Calculated properties

DSH run on wurtzite InP in #186, (11-20) in-plane biaxial strain of -2.4% finished: calculated min. direct gap = 1.571 eV [experimental value: InP (P63mc): band gap = 1.42 eV (nanostructure, 300 K, photoluminescence)]
HSE06 run on Ba2HfZrO6 in #123, (001) in-plane biaxial strain of -2.4% finished: calculated min. direct gap = 4.898 eV
r²SCAN run on WZr2TiN4 in #25 finished: electron-phonon coupling constant λ = 0.602, electron mean free path at 300 K = 3.436 nm
r²SCAN run on PtPdAgIn in Pmmm finished: calculated Eg = 0.00 eV
PBEsol run on Mg2Be2SSe3 in #156 finished: elastic constant C13 = 37.77 GPa, elastic constant C33 = 135.3 GPa, elastic constant C44 = 11.85 GPa, Poisson's ratio νH in the Hill approximation = 0.345, longitudinal sound speed in the polycrystalline material = 5.140 km s⁻¹, transverse sound velocity vt of the polycrystalline aggregate = 2.497 km s⁻¹
PBEsol+DMFT run on ZrNb2ReS8 in #156, (0001) in-plane biaxial strain of -1.6% finished: calculated Eg = 0.00 eV
r²SCAN+SOC run on Ga5N2P2As in #160 finished: E_f = -0.27 eV per atom
PBEsol run on Cd2HgZnSe4 in #115 finished: G_Hill = 17.33 GPa, VRH Young's modulus = 47.04 GPa, elastic constant C11 = 82.53 GPa, elastic constant C12 = 33.13 GPa, elastic constant C13 = 48.53 GPa, elastic constant C33 = 69.72 GPa